## orthorhombic Ca3Hf2O7 in Ccce
r²SCAN+rVV10 results
volume: 13.3 Å³ per atom

## hexagonal LiO2Ta in P6_3/mmc
r2SCAN results
volume: 9.5 Å³ per atom

## Tl2Pb2Se3 in C2/m
r²SCAN+rVV10 results
volume: 30.4 Å³ per atom

## orthorhombic Ca7O40Sn16Sr in Fmm2
HSE06 results
volume: 14.3 Å³ per atom

## cubic CoInSc2 in Fm-3m
r2SCAN results
volume: 19.4 Å³ per atom

## monoclinic Ag8Bi7CrF32 in C2/m
r²SCAN0 results
volume: 15.0 Å³ per atom

## orthorhombic AlHS in Pnnm
r²SCAN+D4 results
volume: 17.1 Å³ per atom

## Sc2Ni21B6 in Fm-3m
r2SCAN results
volume: 9.9 Å³ per atom
experimental value: volume 10.25 Å³/atom (293 K, diffraction)

## rhombohedral AlAsGaP in R3m
r2SCAN results
volume: 21.6 Å³ per atom

## Zn3CoFe8O16 in R3m
r²SCAN+U results
volume: 10.7 Å³ per atom

## hexagonal CsPZn in P6_3/mmc
r2SCAN results
volume: 28.3 Å³ per atom

## tetragonal BeCd3Te4 in I-42m
HSE06 results
volume: 31.6 Å³ per atom